[LDA] rhombohedral Ir3Ni [No. 166]: theoretical VBM–CBM gap = 0.00 eV
[LDA] tetragonal AuH4WNS4 [No. 82]: enthalpy of formation = -0.49 eV/atom
[HSE06] tetragonal AgGaSiSe4 [No. 82]: enthalpy of formation = -0.55 eV/atom
[LDA] YHBrI [P63mc], +1% uniaxial strain along [0001]: strain-induced change in total energy = 0.146 meV atom⁻¹, uniaxial stress (tension positive) = 0.286 GPa
[r2SCAN] LaSb2O4Br [P4/mmm]: lowest optical-branch frequency at the BZ center (negative for an imaginary mode) = 20.23 cm-1
[r2SCAN] tetragonal Eu4Sb2O [No. 139]: mean density of states in a window of roughly ±0.2 eV centred on E_F = 0.425 states/eV per atom, degree of spin polarisation around E_F = 99.34 %, maximum atom-resolved spin moment = 6.585 Bohr magnetons
[r2SCAN] hexagonal BaMgOPo [No. 186], +1% biaxial strain in the (0001) plane (remark: without LO-TO splitting): highest optical phonon frequency at Γ = 631 cm-1
[r2SCAN] B2 LuZn [Pm-3m]: intrinsic resistivity at 300 K = 19.8 uOhm cm
[LC-ωPBE] monoclinic B5P2AsBi2 [No. 5], at 20 GPa: theoretical lowest direct bandgap = 6.372 eV
[r2SCAN+rVV10] monoclinic Tl3SeCl [No. 12] (remark: without LO-TO splitting): highest optical phonon frequency at Γ = 152 cm-1
[PBEsol] orthorhombic stannic sulfide [No. 60] (remark: without LO-TO splitting): highest optical phonon frequency at Γ = 337 cm-1 [experimental value: SnS2 (P-3m1): highest zone-centre phonon 339 cm⁻¹ (single crystal, room-temperature far-infrared reflectivity)]
[OFR2] hexagonal V4InSnC2 [No. 187]: cell volume per atom = 13.2 Å³ per atom
[PET-OMAD-S (machine-learned potential)] cubic Mg3AsCl3 [No. 221]: polycrystalline longitudinal elastic wave velocity v_l = 5.943 km/s, transverse sound velocity v_t of the polycrystalline aggregate = 3.506 km/s, Debye temperature from elastic constants = 421.0 K
[HSE06] tetragonal SrPt2ZnIn [No. 119]: theoretical VBM–CBM gap = 0.00 eV
[PET-OMat-S+D3(BJ) (machine-learned potential)] wurtzite aluminium nitride [No. 186], +0.75% shear strain between [0001] and [1-100]: lattice thermal conductivity at 300 K, averaged over x, y and z = 312.4 W m⁻¹ K⁻¹, phonon thermal conductivity κ_ph in the plane normal to c at 300 K = 318.6 W m⁻¹ K⁻¹, c-axis lattice thermal conductivity at 300 K = 300.1 W m⁻¹ K⁻¹, Tr(κ_L)/3 at 300 K with zero isotopic mass variance = 312.8 W m⁻¹ K⁻¹ [experimental value: unstrained AlN (P63mc): thermal conductivity 260 W/(m K) (ceramic, >99.8% purity), thermal conductivity 250 W/(m K) (ceramic), thermal conductivity 285 W/(m K) (300 K)]
[PBEsol] tetragonal palladium monoselenide [No. 131], at 1.5 GPa: theoretical VBM–CBM gap = 0.00 eV [experimental value: PdSe (B34, P42/m): band gap 0.2 eV (polycrystal, thermal gap, n-type)]
[r2SCAN] Mg3RhCd2 [P4/mmm]: mean density of states in a window of roughly ±0.2 eV centred on E_F = 0.298 states/eV per atom
[QSGW] tetragonal sodium tetrachloroindate [No. 82]: theoretical lowest direct bandgap = 7.837 eV
[PBEsol] hexagonal Sc2SbBi [No. 194], at 4 GPa: lowest optical-branch frequency at the BZ center (negative for an imaginary mode) = 63.18 cm-1
[PBEsol] CuAlSTe [Cc], +2% biaxial strain in the (001) plane (remark: without LO-TO splitting): highest optical phonon frequency at Γ = 402 cm-1
[LDA] CdHgZn2Se4 [P3m1] (remark: doubtful: it includes the strain energy of another functional's geometry): enthalpy of formation = -0.46 eV/atom
[PBEsol] trigonal BiGaSeO6 [No. 149], on the lattice of BiGaTeO6: theoretical lowest direct bandgap = 1.543 eV
[HSE06] trigonal barium zinc oxide [No. 152], -3% uniaxial strain along [1-100]: lattice constant a = 5.772 Å, c-axis lattice parameter = 6.792 Å, density = 5.847 g/cc, average nearest-neighbour interatomic distance = 2.097 Å, shortest Zn–X distance (X in the first shell) = 1.919 Å, longest Zn–neighbour distance in the first coordination sphere = 2.045 Å [experimental value: unstrained BaZnO2 (P3121): a = 5.927, c = 6.707 Å (diffraction)]
[EAM (force field)] ZrPtNi4 [F-43m], at 2.5 GPa (remark: without LO-TO splitting): highest optical phonon frequency at Γ = 423 cm-1
[HSE06] wurtzite beryllium telluride [No. 186]: theoretical lowest direct bandgap = 3.536 eV [experimental value: BeTe (F-43m): smallest direct gap 4.1 eV (298 K)]
[PBEsol] rhombohedral ZnScAsSe [No. 160]: cell volume per atom = 25.0 Å³ per atom
[vdW-DF3-opt1] Na3PSe4 [Pmn21] (remark: doubtful): harmonic mean of the directional hole effective masses = 2.160 m0
[HSE12s] 1T-TiSe2 [P-3m1], -1.2% uniaxial strain along [1-100]: theoretical VBM–CBM gap = 0.00 eV [experimental value: unstrained TiSe2 (1T, normal state (1x1x1), P-3m1): band gap 0.08 eV (300 K, ARPES)]
[r2SCAN] cubic hafnium(IV) sulfide [No. 227] (remark: without LO-TO splitting): highest optical phonon frequency at Γ = 338 cm-1 [experimental value: HfS2 (1T, P-3m1): highest zone-centre phonon 340.2 cm⁻¹ (300 K, Raman scattering)]
[HSE06] RuN2 [Pnnm], +4.5% uniaxial strain along [001]: mean density of states in a window of roughly ±0.2 eV centred on E_F = 0.194 states/eV per atom, strain-induced change in total energy = 18.34 meV atom⁻¹, uniaxial stress (tension positive) = 15.28 GPa
[r2SCAN] orthorhombic MgLa2 [No. 63], -1% biaxial strain in the (001) plane: cell volume per atom = 33.5 Å³ per atom
[BLYP] rhombohedral K2SrGeCl6 [No. 146] (remark: doubtful): average electron effective mass = 1.00 m0